{"compound": "8H-zinc monosulfide", "system": "+4.5% uniaxial strain along [0001]", "method": "DFT-PBE", "ε_s": 9.9, "experimental value": "unstrained ZnS (β, F-43m): static permittivity 8.3"}
{"compound": "AlAuF₄", "space_group": "Cmmm", "system": "on the lattice of AgAlF4", "method": "PBE+D4", "m_e* [m_e]": 0.68}
{"compound": "ordered FeCo₂In₀.₅Al₀.₅", "space_group": "R3̄m", "system": "+2.4% biaxial strain in the (0001) plane", "method": "DFT-PBEsol", "a [Å]": 4.157, "unit cell dimension c [Å]": 19.78, "mass density [g/cc]": 8.236, "mean nearest-neighbour (NN) spacing [Å]": 2.393, "minimum distance from Co to its nearest neighbors [Å]": 2.357, "longest Co bond length in the first coordination shell [Å]": 3.011}
{"compound": "Ga₂InScO₆", "space_group": "P3̄m1", "system": "+1% biaxial strain in the (0001) plane", "method": "PET-MAD-S 1.6 (machine-learned potential)", "volume per atom [Å^3/atom]": 11.4}
{"compound": "ordered Sn₀.₅Si₀.₅O₂", "space_group": "C2", "system": "+2.4% biaxial strain in the (010) plane, other dimensions held", "method": "DFT-PBE", "mean nearest-neighbour (NN) spacing [Å]": 1.772, "minimum distance from Si to its nearest neighbors [Å]": 1.635, "longest Si bond length in the first coordination shell [Å]": 1.639}
{"compound": "CPb₃", "space_group": "P4̄m2", "method": "PET-MAD-S 1.6 (machine-learned potential)", "Hill-averaged shear modulus G_H [GPa]": 4.39, "Hill-averaged Young's modulus [GPa]": 12.72, "elastic tensor component C11 [GPa]": 43.18, "elastic tensor component C12 [GPa]": 42.53, "elastic tensor component C13 [GPa]": 33.94, "elastic tensor component C33 [GPa]": 77.65}
{"compound": "BeNa₂SiO₄", "space_group": "Pc", "method": "HSE06@PBE", "calculated bandgap energy [eV]": 6.35}
{"compound": "Zr₂N₂O", "space_group": "P2₁/m", "system": "-1.5% biaxial strain in the (001) plane", "method": "DFT-PBE", "a [Å]": 4.257, "cell parameter along the b axis [Å]": 3.425, "unit cell dimension c [Å]": 8.847, "mass density [g/cc]": 5.915, "mean nearest-neighbour (NN) spacing [Å]": 2.076, "minimum distance from Zr to its nearest neighbors [Å]": 2.007}
{"compound": "Hf3MoC4", "space_group": "R-3m", "system": "+2.25% biaxial strain in the (0001) plane", "method": "DFT-PBEsol", "a [Å]": 3.276, "unit cell dimension c [Å]": 30.92, "mass density [g/cc]": 11.78, "mean nearest-neighbour (NN) spacing [Å]": 2.279, "minimum distance from Hf to its nearest neighbors [Å]": 2.304, "longest Hf bond length in the first coordination shell [Å]": 2.312}
{"compound": "Na3SbS4", "space_group": "I-43m", "system": "at 2 GPa", "method": "PET-MAD-S 1.6 (machine-learned potential)", "volume per atom [Å^3/atom]": 21.4, "experimental value": "Na3SbS4 (P-421c) at ambient pressure: volume 23.39 Å³/atom (diffraction)"}
{"compound": "ordered CsPbCl₁.₅Br₁.₅", "space_group": "P4̄m2", "system": "+2% biaxial strain in the (001) plane", "method": "optB88-vdW", "calculated lowest direct band-gap energy E_dir [eV]": 1.808, "experimental value": "unstrained CsPbCl1.5Br1.5 (alloy, Pnma): band gap 2.72 eV"}
{"compound": "ReSSe", "space_group": "P6̄m2", "method": "DFT-PBEsol", "near-Fermi-level density of states (DOS, window half-width ≈ 0.2 eV) [states/eV per atom]": 0.862}
{"compound": "Mg₄CI₄", "space_group": "I4/mmm", "method": "DFT-PBEsol", "mass density [g/cc]": 4.785, "mean nearest-neighbour (NN) spacing [Å]": 2.701, "a [Å]": 5.076, "unit cell dimension c [Å]": 16.61, "mean first-shell distance at the Mg site [Å]": 2.439}
{"compound": "ordered MgS₀.₅Se₀.₅", "space_group": "P3m1", "system": "at 4 GPa", "method": "BLYP", "m_e* [m_e]": 0.24}
{"compound": "matlockite-type BaFBr", "space_group": "P4/nmm", "method": "DFT-r2SCAN", "remark": "doubtful", "unit cell dimension c [Å]": 7.457, "experimental value": "a = 4.503, c = 7.435 Å (PbFCl type)"}
{"compound": "Ni₃Al₂P", "space_group": "R3̄m", "method": "PET-OMat-S (machine-learned potential)", "volume per atom [Å^3/atom]": 12.1}